When cubic GeSe is calculated with CHGNet 0.3.0 (machine-learned potential), the volume is 22.7 Å³/atom. Experiment gives GeSe (Pnma) a volume of 22.57 Å³/atom (diffraction).
When NaFeF3 in Cmcm (no spin) is calculated with DFT (r2SCAN) (remark: doubtful: it includes the strain energy of another functional's geometry), the energy relative to the ferromagnetic start is 1517 meV per Fe atom.
When ordered Mg0.5Zn0.5O in R3m (biaxially strained by +0.5% in the (0001) plane) is calculated with WC, the energy relative to the unstrained cell is 0.502 meV/atom and the mean in-plane stress, positive in tension is 1.296 GPa.
When LuScMn2O6 in P-3m1 is calculated with PET-OMat-S (machine-learned potential), the volume is 11.9 Å³/atom.
We ran DFT (PBEsol) on a 2D slab of WVSe2Te2 (uniaxial strain ε_xx = +6%, x ∥ shortest lattice vector) (remark: doubtful) and found that its work function is 4.84 eV.
When TiCrP in P-62m (under 20 GPa pressure) is calculated with DFT (r2SCAN), the change in volume is -7.507 %.
When YScO3 in R32 is calculated with WC, the computed band gap is 4.37 eV. Measurements on YScO3 (amorphous) find a band gap of 6.0 eV (film).
When IrPdNi2Si4 in Pm (biaxially strained by -1% in the (010) plane) is calculated with SCAN, the density of states within about 0.2 eV of the Fermi level is 0.262 states/eV per atom.